Computed values

- Na2RuTaO6 (R3): r2SCAN meta-GGA formation energy per atom -2.11 eV atom⁻¹
- Mg1 Po1 Si1 Te4 (I$\bar{4}$): r2SCAN+rVV10 density ρ 5.60 g/cc, formation energy with respect to competing phases 21 meV atom⁻¹, E$_{coh}$ 3.05 eV atom⁻¹
- antiperovskite Mn$_{3}$IrN: r2SCAN meta-GGA calculated E$_{gap}$ 0.00 eV
- Au5 Mg5 Sn7 (P3m1): r2SCAN meta-GGA average volume per atom 23.9 Å3/atom
- F6 K1 Mn2 (Fm$\bar{3}$m): r2SCAN meta-GGA average volume per atom 14.3 Å3/atom
- As1 Mn1 Tl1 (P4/nmm): r2SCAN meta-GGA formation energy per atom -0.31 eV atom⁻¹
- F3 Pb1 Tl1 (R3c): r2SCAN+rVV10 bulk modulus B 37 GPa
- potassium indium tungstate (KInW$_{2}$O$_{8}$) (R$\bar{3}$): r2SCAN meta-GGA formation energy per atom -2.21 eV atom⁻¹
- Cr2 Mg9 Sb2 Se7 (I4/mmm): r2SCAN+rVV10 formation energy per atom -1.06 eV atom⁻¹
- Co1 F4 Mn1 (P2/m): r2SCAN+U density ρ 4.28 g/cc, formation energy with respect to competing phases 63 meV atom⁻¹
- Na2MnO4 (Cmcm): r2SCAN+U density ρ 2.91 g/cc, formation energy with respect to competing phases 63 meV atom⁻¹
- TlNbF6 (Fm-3m): r2SCAN+U magnetic moment per atom 0.00 Bohr magnetons per atom
- Ag1 Al1 Te4 Zn2 (I$\bar{4}$2m): r2SCAN meta-GGA magnetic moment per atom 0.00 Bohr magnetons per atom
- Al2 Mo1 Ti3 (112) (I4/mmm): r2SCAN meta-GGA E$_{vac}$ − E$_{F}$ 3.81 eV
- Br6 Cr1 V1 (Fdd2): r2SCAN+U average volume per atom 28.3 Å3/atom
- Ba1 Br2 P2 Sr3 (Cm): r2SCAN meta-GGA formation energy per atom -1.83 eV atom⁻¹
- zirconium silicon sulfide (ZrSiS) (P4/nmm): r2SCAN meta-GGA average volume per atom 17.1 Å3/atom; vs measured: volume 16.95 Å³/atom (diffraction)
- YPt2Sn (Fm-3m), (110) surface: r2SCAN meta-GGA E$_{vac}$ − E$_{F}$ 3.48 eV
- F6 Mn1 Nb1 (P$\bar{1}$): r2SCAN+U site magnetic moment (max.) 4.25 μB, magnetization 0.00 T
- Br8 Na2 Sn3 (C2/m): r2SCAN+rVV10 magnetic moment per atom 0.00 Bohr magnetons per atom
- Rh3Te2 (Cmcm): r2SCAN meta-GGA formation energy per atom -0.28 eV atom⁻¹
- Fe3 In1 S2 Sn1 (R$\bar{3}$m): r2SCAN meta-GGA site magnetic moment (max.) 2.46 μB, magnetization 0.69 T, absolute value of the spin polarization at E$_{F}$ 15 %, energetic preference for ferromagnetism over the lowest-lying alternative ordering 9 meV per magnetic atom
- As1 Cu1 Mg1 (Pnma): HSEsol average volume per atom 16.0 Å3/atom; vs measured: As1 Cu1 Mg1 (P4/nmm): volume 16.31 Å³/atom (diffraction)
- Li2 Mg1 Ni4 O8 (C2/m): r2SCAN meta-GGA formation energy per atom -1.53 eV atom⁻¹
- sodium yttrium oxide (NaYO$_{2}$) (I4$_{1}$/amd): r2SCAN meta-GGA density ρ 4.42 g/cc, formation energy with respect to competing phases -122 meV atom⁻¹, E$_{coh}$ 5.77 eV atom⁻¹
- barium monoferrite (BaFe$_{2}$O$_{4}$) (Ama2), transition: Néel: r2SCAN linear response, Monte Carlo linear-response Néel temperature T$_{N}$ 1017 K; vs measured: BaFe2O4 (Cmc21): Néel temperature 900 K
- Cl1 S1 Ti1 (Pmmn): HSE06+D3 formation energy per atom -1.71 eV atom⁻¹
- Cl11 Cu2 Li4 Na3 (P$\bar{1}$): r2SCAN meta-GGA formation energy per atom -1.65 eV atom⁻¹
- HoRu2Ge2 (I4/mmm): r2SCAN meta-GGA average volume per atom 17.5 Å3/atom
- Na3 Nb1 Se4 (Pmn2$_{1}$): DFT (PBE) density ρ 3.38 g/cc, E$_{coh}$ 3.56 eV atom⁻¹
- La3Ag4Si4 (Immm): the RPA on formation and cohesion (on PBEsol's orbitals) E$_{f}$ (RPA) -0.50 eV atom⁻¹
- manganese arsenide (MnAs) (I4/mmm): r2SCAN meta-GGA average volume per atom 23.4 Å3/atom; vs measured: MnAs (Pnma): volume 16.73 Å³/atom (diffraction)